Calculated properties

## AgMoO3 (R-3c, #167)
r²SCAN results
formation energy: -1.51 eV/atom

## MgF2 (magnesium fluoride) (P-3m1, #164)
r2SCAN+rVV10 results
formation energy: -3.73 eV/atom
expt.: MgF2 (P42/mnm): formation enthalpy -263.8 kcal/mol (298 K)

## Sc2MgN (R-3m)
r²SCAN results
remark: the magnetic order is undecided
magnetic moment: 0.00 μB/atom

## SrMnGe (P4/nmm, #129)
r2SCAN+rVV10 results
magnetic moment: 0.00 μB/atom

## K3SbO4 (P2/c, #13), ion: O, by: vacancy, directions: 1
r2SCAN (on a learned potential's structures, which DFT didn't relax again where its forces were small, with any size correction from that potential's own relaxations) results
migration barrier for O by vacancies along the easiest path: 0.69 eV

## ordered PbSn0.5Ge0.5Te2 (Pm, #6)
r2SCAN+rVV10 results
density: 7.25 g/cm³
cohesive energy: 3.25 eV/atom

## Sr2SF2 (P-3m1, #164)
r2SCAN+rVV10 results
formation energy: -3.55 eV/atom

## BaYCuSe3 (Cmcm, #63)
HSE06 results
calculated least direct gap: 2.09 eV

## LuZnBe(PO4)F4 (I-4m2, #119)
a hybrid's calculation of manganese's light (HSE06 ΔSCF on r2SCAN+U's structure, scaled to measurement) results
energy of Mn²⁺'s emission: 2.61 eV

## Rb2ZnSe2 (Ibam, #72)
r2SCAN+rVV10 results
calculated band gap: 2.65 eV

## Zr9Au4C6 (0001) (R-3m, #166)
r²SCAN results
adsorption energy of whole H2O in r2SCAN: -0.26 eV

## OsBr3 (osmium tribromide) (P63/mcm, #193)
r2SCAN+D3 results
binding energy of chains: 164 meV/Å
binding energy of chains without the dispersion term: 44 meV/Å

## pseudobrookite magnesium dititanate
r²SCAN results
electron self-trapping energy: 0.24 eV
depth of the self-trapped electron's level: 0.90 eV
self-trapping energy of an electron on a metal or metalloid: 0.24 eV

## Rb3Mg3CH3Br8 (Ama2, #40)
r2SCAN+rVV10 results
depth of the self-trapped hole's level: 2.90 eV
hole self-trapping energy: 1.27 eV

## Ba2AlPS2 (Pnma, #62)
HSE06 results
volume: 27.2 Å³/atom

## TiPt2Cd (001) (P4/mmm, #123)
RPBE results
adsorption energy of H by RPBE: 0.06 eV

## Ca3Mg3In3Si3SbAs2 (P31m)
r2SCANh results
volume: 24.6 Å³/atom

## inverse spinel nickel aluminate (P4122, #91)
r2SCAN+U results
formation energy: -2.79 eV/atom
expt.: NiAl2O4 (cubic, Fd-3m): formation enthalpy -1939 kJ/mol, or -2.871 eV/atom (298 K)

## Nb4SiS4 (Ibam, #72), no spin
r²SCAN results
density: 4.55 g/cm³
cohesive energy: 5.77 eV/atom
states at Fermi level: 0.074 per eV per atom

## RbAu (rubidium auride) (Pm-3m, #221)
r2SCAN+rVV10 results
density: 7.16 g/cm³
energy above competing phases: 18 meV/atom
cohesive energy: 2.55 eV/atom
expt.: density 6.78 g/cm³ (CsCl type)

## KP4N7 (Pnma), C on N's site
the study of a defect (r2SCAN, along one configuration coordinate) results
defect's Huang-Rhys factor: 8.3

## HfBi2 (130) (Pnnm, #58)
r2SCAN+rVV10 results
surface energy: 0.91 J/m2

## Sc6Rh8Hg3 (P4/mmm, #123)
r²SCAN results
formation energy: -0.78 eV/atom

## Hf7Ge16OsO48 (P2, #3)
r²SCAN results
formation energy: -2.29 eV/atom